DFT results

Pb2CdS3 (space group C2/m)
functional: r²SCAN+rVV10
shear modulus: 27 GPa
E: 71 GPa

rhombohedral Mg8Rh3IrCu12 (space group R-3m)
functional: r2SCAN
shear modulus: 49 GPa
E: 129 GPa

trigonal Ta8C7 (space group P-3m1)
functional: r2SCAN
shear modulus: 207 GPa
E: 510 GPa

trigonal Co3Ni8IrSb12 (space group P-31m)
functional: r2SCAN
shear modulus: 59 GPa
E: 154 GPa

CuNi2(PO4)2 (space group P21/c)
functional: r²SCAN+U+rVV10
shear modulus: 58 GPa
E: 147 GPa

tetragonal Li2CuPS4 (space group I-4)
functional: r2SCAN
shear modulus: 22 GPa
E: 56 GPa

cubic Ca3AlO (space group Pm-3m)
functional: r2SCAN
shear modulus: 32 GPa
E: 80 GPa

rhombohedral Ni3CuAlSi3 (space group R3)
functional: r2SCAN
shear modulus: 26 GPa
E: 75 GPa

beta-V2O5 (space group P21/m)
functional: r²SCAN+rVV10
shear modulus: 48 GPa
E: 115 GPa

NiSe (space group Cmcm)
functional: LDA
shear modulus: 41 GPa
E: 110 GPa

monoclinic VSiO3 (space group C2/c)
functional: r²SCAN+U
shear modulus: 79 GPa
E: 202 GPa

Li2Ca2MgSn2Te6 (space group R3m)
functional: r²SCAN+rVV10
shear modulus: 25 GPa
E: 62 GPa

triclinic Bi12MoSb11Te36 (space group P1)
functional: r²SCAN+rVV10
shear modulus: 19 GPa
E: 46 GPa

tetragonal Ni9Pt (space group P4/m)
functional: r2SCAN
shear modulus: 101 GPa
E: 264 GPa

orthorhombic TaNbSi4 (space group F222)
functional: r²SCAN+rVV10
shear modulus: 131 GPa
E: 316 GPa

orthorhombic La2ThHfO7 (space group Cmcm)
functional: r²SCAN+rVV10
shear modulus: 81 GPa
E: 210 GPa

rhombohedral YAl3I12 (space group R3c)
functional: r²SCAN+rVV10
shear modulus: 9 GPa
E: 22 GPa

tetragonal Mg12SbTe10I (space group P-4m2)
functional: r²SCAN+rVV10
shear modulus: 13 GPa
E: 34 GPa

tetragonal Fe2Co2BeAs2 (space group I4/m)
functional: r2SCAN
shear modulus: 54 GPa
E: 140 GPa

monoclinic TiO2 (space group C2/m)
functional: r2SCAN
shear modulus: 44 GPa
E: 115 GPa
experiment: TiO2 (P42/mnm): shear modulus 111.6 GPa (Hill average of measured elastic constants); TiO2 (phase not stated): Young's modulus 290 GPa (ceramic)

L12 Cu3Al (space group Pm-3m)
functional: r2SCAN
shear modulus: 49 GPa
E: 132 GPa
experiment: Cu3Al (bcc, Im-3m): Young's modulus 81.4 GPa (polycrystal, 873 K)

hexagonal OsB (space group P-6m2)
functional: r2SCAN
shear modulus: 233 GPa
E: 578 GPa

delafossite CuTaN2
functional: r2SCAN
shear modulus: 67 GPa
E: 183 GPa

NaCa4Ag2Te6 (space group P-3m1)
functional: r2SCAN
shear modulus: 14 GPa
E: 38 GPa